r²SCAN gives trigonal ScTi3Bi2P2 in P3m1 (P3m1 order with 24% unlike pairs) a volume of 19.7 Å³/atom.
In the lab, Cu6Sn5 (C2/c) shows a volume of 17.78 Å³/atom (diffraction). PBEsol predicts that monoclinic Cu6Sn5 has a volume of 17.4 Å³/atom.
r2SCAN+D3(BJ) gives rhombohedral Sc2CI2 in R-3m (started as R-3m) a volume of 23.2 Å³/atom.
As measured, unstrained CF4 (C2/c) has a volume of 13.32 Å³/atom (diffraction). rVV10 predicts that alpha-CF4 (+1% biaxial strain in the (001) plane) has a volume of 12.7 Å³/atom.
r²SCAN predicts that orthorhombic ordered Zr2PtZn0.75Hg0.25 in Immm (-1.5% biaxial strain in the (001) plane) has a volume of 18.6 Å³/atom.
PET-OMAD-S (machine-learned potential) gives tetragonal Zr4GaSi in I422 a volume of 19.3 Å³/atom.
r²SCAN gives Si2Ge3 in R3m (at 6 GPa) a volume of 20.3 Å³/atom.
In experiments on unstrained ScN (Fm-3m), the volume is 11.39 Å³/atom (diffraction). HSE06 predicts that B1 ScN (+0.75% biaxial strain in the (110) plane) has a volume of 11.4 Å³/atom.